DFT results

PET-OMAD-S (machine-learned potential) predicts that YSc4N5 [C2/m] (-1.5% biaxial strain in the (010) plane) has an E_strain of 7.460 meV/atom and an avg. in-plane stress (+ = tension) of -6.853 GPa.
LDA predicts that MoFe2Al [I4/mmm] (+1.5% biaxial strain in the (001) plane) has a theoretical energy gap of 0.00 eV.
r²SCAN gives IrAl2 [P4/mmm] an atomic volume of 16.9 Å³ per atom.
r²SCAN+rVV10 predicts that Ba2ZrTiO6 [Fm-3m] (started as R3m) (remark: doubtful: it includes the strain energy of another functional's geometry) has a ΔEf of -3.59 eV/atom.
MACE-MPA-0+D3(BJ) (machine-learned potential) predicts that Pb3Sn2TiO9 [Pm] has an atomic volume of 13.6 Å³ per atom.
GFN1-xTB (tight binding) predicts that W4SeS7 [Cm] (-2% biaxial strain in the (100) plane) (remark: doubtful: it relaxed to a cell whose proportions differ from the given one's by over 8%) has an electron effective mass of 0.63 m_0.
PBE+D3(BJ) gives Rb2Cs2Se3S3 [Cm] an atomic volume of 33.3 Å³ per atom.
GGA-PBE predicts that LaLuSc2O6 [P4/mmm] has a hole conductivity effective mass (directional harmonic mean) of 0.682 m_0.
r²SCAN gives PbSi4Ge5 [I-4m2] (+2% biaxial strain in the (001) plane) an E_strain of 7.747 meV/atom and an avg. in-plane stress (+ = tension) of 2.603 GPa.
GGA-PBEsol gives BaSnO3 [Imma] (+1.6% uniaxial strain along [001]) a unit-cell parameter a of 5.814 Å, a lattice constant b of 8.216 Å, a cell length c of 5.945 Å, a theoretical density of 7.110 g/cm³, an average nearest-neighbour interatomic distance of 2.220 Å and a shortest Sn nearest-neighbour distance of 2.060 Å. Experimentally, unstrained BaSnO3 (cubic, Pm-3m) has a density of 7.24 g/cm³ (298 K).
HSE06@PBE predicts that K2ReCl3Br3 [R3m] (+3% shear strain between [0001] and [1-100]) has a largest local spin magnetic moment μ_spin of 2.204 μ_B.
AM05 predicts that Mg4IBr7 [Cm] has an atomic volume of 28.1 Å³ per atom.
LDA gives CdInS2Cl [P2/m] an electron effective mass of 0.18 m_0.
SCAN gives Al3GaO6 [R3] (at 8 GPa) a theoretical energy gap of 6.07 eV. Experiment gives Al3GaO6 (alloy, R-3c) a band gap of 7.88 eV (film, XPS energy-loss onset).
GGA-PBE gives FeCoB2 [Amm2] (+1% uniaxial strain along [100]) a unit-cell parameter a of 3.032 Å, a lattice constant b of 2.854 Å, a cell length c of 7.292 Å, a theoretical density of 7.179 g/cm³, an average nearest-neighbour interatomic distance of 1.970 Å and a shortest B nearest-neighbour distance of 1.847 Å.
GGA-PBE gives LiAgSbNbO6 [R3] an electron effective mass of 0.64 m_0.
GGA-PBE predicts that MgAl2 [Fd-3m] has an average DOS within approximately ±0.2 eV of the Fermi level of 0.348 states/eV per atom.
GGA-PBE predicts that PrMnCu10 [Cmmm] has an atomic volume of 14.2 Å³ per atom.
GGA-PBE gives Ti3Co2Ni2Si5 [Pmm2] (+1% biaxial strain in the (001) plane) a unit-cell parameter a of 3.870 Å, a lattice constant b of 3.937 Å, a cell length c of 11.27 Å, a theoretical density of 5.019 g/cm³, an average nearest-neighbour interatomic distance of 2.378 Å and a shortest Ti nearest-neighbour distance of 2.365 Å.
GGA-PBEsol gives V2CO [R-3m] (at 6 GPa) an atomic volume of 8.8 Å³ per atom.
GGA-PBE predicts that HfTi2MoN4 [P3m1] (at 6 GPa) has an atomic volume of 10.1 Å³ per atom.
GGA-PBE gives MnZn [Pm-3m] (+2% biaxial strain in the (110) plane) a total magnetic moment per atom of 1.41 Bohr magnetons per atom.
r²SCAN gives GaBNSb [Pmn21] a theoretical density of 6.052 g/cm³, an average nearest-neighbour interatomic distance of 1.852 Å, a unit-cell parameter a of 3.474 Å, a lattice constant b of 5.965 Å, a cell length c of 5.728 Å and a Sb-site bond length averaged over the 3 nearest neighbours of 2.266 Å.
PET-OMat-S+D3(BJ) (machine-learned potential) predicts that LiCaSb [P4/nmm] (+3% biaxial strain in the (001) plane) has an E_strain of 9.530 meV/atom and an avg. in-plane stress (+ = tension) of 2.014 GPa.
GGA-PBE predicts that ScCo3Al9 [R32] has a unit-cell parameter a of 7.192 Å and a cell length c of 27.34 Å.
GGA-PBEsol predicts that Sr2ZrTiO6 [Amm2] has a unit-cell parameter a of 7.941 Å, a lattice constant b of 5.730 Å, a cell length c of 5.791 Å, a theoretical density of 5.171 g/cm³ and an average nearest-neighbour interatomic distance of 2.063 Å.
PBE+U gives Li2Ni2Ge2O7 [Ama2] a total magnetic moment per atom of 0.00 Bohr magnetons per atom.
GW (G0W0 from PBE) predicts that InSc3N4 [P-6m2] (+2.25% shear strain between [11-20] and [0001]) has a theoretical minimum direct band gap of 1.795 eV.
GGA-PBEsol predicts that Ge2BiSbS5 [Cm] (-1.5% uniaxial strain along [001]) has an E_strain of 1.549 meV/atom and a uniaxial tensile stress (negative in compression) of -1.354 GPa.
r²SCAN gives MoMnN [P2/c] (remark: doubtful: it includes the strain energy of another functional's geometry) a ΔEf of -0.33 eV/atom.
MACE-MPA-0 (machine-learned potential) gives VSnS3Se [P3m1] (remark: doubtful: it includes the strain energy of another functional's geometry) a ΔEf of -0.46 eV/atom.
BLYP predicts that ScBiGa2O6 [R3] has a Debye temperature (elastic) of 379.8 K.